tetragonal FePt3 (I4/mmm), -1.5% (001) biaxial strain
functional: HSE12s
net magnetization: 1.2 μ_B/atom
experiment: unstrained FePt3 (disordered fcc, Fm-3m): saturation moment per atom 1 μB (disordered by cold working, low temperature)

orthorhombic ordered In0.4Ga0.6As (Imm2), +2% (001) biaxial strain
functional: GW (G₀W₀@HSE06)
theoretical E_gap: 0.7 eV
experiment: In0.4Ga0.6As (alloy, F-43m): band gap 0.9 eV (polycrystal, direct, n-type, extrapolated to 0 K, optical absorption)

tetragonal CO2 (P4_2/mnm), P = 4 GPa
functional: rVV10
volume per atom: 11 A^3/atom
experiment: CO2 (Pa-3) at ambient pressure: volume 14.82 Å³/atom (150 K, diffraction)

orthorhombic ScMn2B6 (Immm), alternating spin-up and spin-down (110) planes
functional: LDA
net magnetization: 0.0 μ_B/atom